[PET-OMAD-S (machine-learned potential)] MgCN2 (space group R-3m): min. optical phonon freq. at Γ (imag. as negative) = 240.1 cm⁻¹
[DFT-PBEsol] zinc-blende CdSe (space group F-43m): volume = 28.2 Å^3/atom; vs measured: CdSe (P63mc): volume 28.05 Å³/atom (diffraction)
[MACE-MPA-0 (machine-learned potential)] δ-HfN: enthalpy of formation = -1.82 eV atom⁻¹; vs measured: formation enthalpy -373.6 kJ/mol (cubic, 298 K)
[DFT-PBEsol] wurtzite SiC, (11-20) in-plane biaxial strain of +0.8%: volume = 10.5 Å^3/atom; vs measured: unstrained SiC (P63mc): volume 10.34 Å³/atom (diffraction)
[DFT-PBEsol] YPt5 (space group P6/mmm): density = 16.61 g/cm3, average nearest-neighbor distance ⟨d_NN⟩ = 2.721 Å, cell parameter a = 5.277 Å, c = 4.410 Å, average Pt-site bond length (first coordination sphere) = 2.666 Å
[PET-OMAD-S (machine-learned potential)] In2AlP2Sb (space group I-4m2): volume = 26.2 Å^3/atom
[AM05] WC-type NbN (space group P-6m2), at 3 GPa: volume = 10.5 Å^3/atom; vs measured: NbN (P-6m2) at ambient pressure: volume 10.44 Å³/atom (diffraction)
[TPSS] MgAgSn (space group F-43m), fixed MgCuSn cell: density of states N(E) averaged over approximately E_F ± 0.2 eV = 0.314 states/eV per atom, mean Fermi speed = 10.95 10⁵ m/s